DFT (r2SCAN) run on GaS (No. 58) finished: volume per atom = 22.8 Å^3/atom; vs measured: GaS (P63/mmc): volume 21.57 Å³/atom (diffraction)
r²SCAN+D3(BJ) run on CdAlAsSe (R3m) finished: volume per atom = 25.0 Å^3/atom
hybrid DFT (HSE06) run on Nb₂Pd₃Zn₆Zr (No. 44) finished: volume per atom = 15.5 Å^3/atom
DFT (r2SCAN) run on Fe4As3PTe4 (P1) finished: highest Gamma-point phonon wavenumber of the calculated cell = 389.8 cm^-1, energy of mixing ΔE_mix (reference states: FePTe and FeAsTe, both in space group P21/c) = 5.061 meV per atom
PBEsol+DMFT run on SSeTe₂Ti₂ (No. 6) finished: maximum PM-phase persistent d-shell moment = 0.106 μ_B, largest unscreened (instantaneous) d-shell local moment = 1.515 μ_B, effective mass enhancement = 1.148
optB86b-vdW run on TaCo (Pm-3m), on the lattice of VCo finished: near-Fermi-level density of states (DOS, window half-width ≈ 0.2 eV) = 1.293 states/eV per atom, Fermi velocity averaged over the Fermi surface = 4.263 10⁵ m/s, highest spin magnetic moment among all atomic sites = 0.000 μ_B
rVV10 run on Hg₂Mg₂SSe₃ (No. 156) finished: E_f = -0.70 eV/atom
DFT (LDA) run on GeSnTe₃ (No. 148) finished: near-Fermi-level density of states (DOS, window half-width ≈ 0.2 eV) = 0.482 states/eV per atom
hybrid DFT (HSE06) run on L12 GeNi₃, -4.5% (111) biaxial strain (remark: doubtful: the average over energy may be far from the value at the Fermi level itself, and can even change the other way) finished: near-Fermi-level density of states (DOS, window half-width ≈ 0.2 eV) = 0.307 states/eV per atom
PBEsol+D3 run on HgSe (No. 136) finished: E_f = -0.15 eV/atom; vs measured: HgSe (F-43m): formation enthalpy -10.4 kcal/mol (298 K)
PET-OMat-S (machine-learned potential) run on Ga3Al2BN6 (P3m1) finished: minimum optical phonon frequency ω_min at the Γ point (imaginary modes negative) = 82.79 cm^-1
B3LYP run on AuF₆NO₂ (No. 10), at 0.5 gigapascals finished: calculated min. direct gap = 4.371 eV
r²SCAN+rVV10 run on S₃Se₃TiZr₂ (No. 156) finished: directionally averaged hole effective mass (harmonic mean) = 0.228 m0, isotropic shear modulus μ (Hill approximation) = 25.16 GPa, VRH-averaged elastic modulus E = 61.46 GPa, elastic tensor component C11 = 130.8 GPa, elastic tensor component C12 = 28.53 GPa
DFT (LDA) run on InAlPSb (P2221) finished: CBM effective mass = 0.08 m0
MACE-MPA-0 (machine-learned potential) run on zinc-blende OZn, +0.8% (110) biaxial strain finished: energy difference ΔE with respect to the unstrained lattice = 1.028 meV per atom, average in-plane normal stress (+ tensile, − compressive) = 1.657 GPa
DFT (PBEsol) run on CGe₂Sn (No. 160), -1% (0001) biaxial strain finished: near-Fermi-level density of states (DOS, window half-width ≈ 0.2 eV) = 0.091 states/eV per atom, energy difference ΔE with respect to the unstrained lattice = 2.592 meV per atom, average in-plane normal stress (+ tensile, − compressive) = -2.146 GPa
DFT (LDA) run on BaMgO₈Si₂Sr₂ (No. 164), lattice parameters set to BaCa₂MgSi₂O₈ values finished: calculated min. direct gap = 5.487 eV
r²SCAN+D3(BJ) run on S₃Sn₂Te (No. 164), biaxially strained by +1% in the (0001) plane, cell otherwise fixed finished: minimum optical phonon frequency ω_min at the Γ point (imaginary modes negative) = 63.91 cm^-1
DFT (r2SCAN) run on Au₂Cl₃Na (No. 139), lattice parameters set to NaAg₂Cl₃ values finished: near-Fermi-level density of states (DOS, window half-width ≈ 0.2 eV) = 0.138 states/eV per atom
r²SCAN+SOC run on Cd₃Hg₂S₂Te₃ (No. 44) (remark: doubtful: the gap is so narrow that the bands may be crossed or inverted) finished: calculated band gap = 0.05 eV
hybrid DFT (HSE06) run on NiAs-type ScTe (P63/mmc), +2% uniaxial strain along [1-100], other dimensions held (remark: without LO-TO splitting) finished: ω_max(Γ) = 204 cm^-1
DFT (PBEsol) run on RbPbI3 (Pnma) finished: E_f = -1.18 eV/atom
DFT (PBEsol) run on CdPSb (No. 5), +0.5% strain applied along the [100] axis finished: volume per atom = 25.8 Å^3/atom
DFT (PBEsol) run on LaMoN3 (Pmc21) (remark: doubtful: it relaxed to a cell whose proportions differ from the given one's by over 8%) finished: directionally averaged hole effective mass (harmonic mean) = 0.860 m0, highest Gamma-point phonon wavenumber of the calculated cell = 913.2 cm^-1
SevenNet-l3i5 (machine-learned potential) run on Co₇Mn (No. 225) finished: E_f = 0.02 eV/atom
HSEsol run on GaO₂Rb (No. 122) finished: calculated band gap = 4.88 eV
hybrid DFT (HSE06) run on Hf₂S₃Se₃Sn (No. 146) finished: calculated min. direct gap = 1.663 eV, directionally averaged hole effective mass (harmonic mean) = 0.344 m0
DFT (r2SCAN) run on SrAg5In (I-4m2) finished: 300 K lattice-scattering resistivity in the basal plane = 16.70 uOhm cm, phonon-limited resistivity along the c axis at 300 K = 19.81 uOhm cm, total EPC strength λ = 0.344, electron mean free path λ (300 K) = 10.54 nm
HISS run on Ca₂LaNiSr (No. 123) finished: volume per atom = 37.3 Å^3/atom
DFT (PBEsol) run on Ni₂O₄Si (No. 227), +3% (111) biaxial strain (remark: without LO-TO splitting) finished: ω_max(Γ) = 786 cm^-1; vs measured: unstrained Ni2O4Si (Fd-3m): highest zone-centre phonon 848 cm⁻¹ (Raman)
DFT (r2SCAN) run on InAl4P5 (Imm2), +6.75% shear strain between [100] and [001] (remark: without LO-TO splitting) finished: ω_max(Γ) = 453 cm^-1
r²SCAN+rVV10 run on Cd2Sn2S3Te (Amm2) (remark: doubtful: it relaxed to a cell whose proportions differ from the given one's by over 8%) finished: E_f = -0.43 eV/atom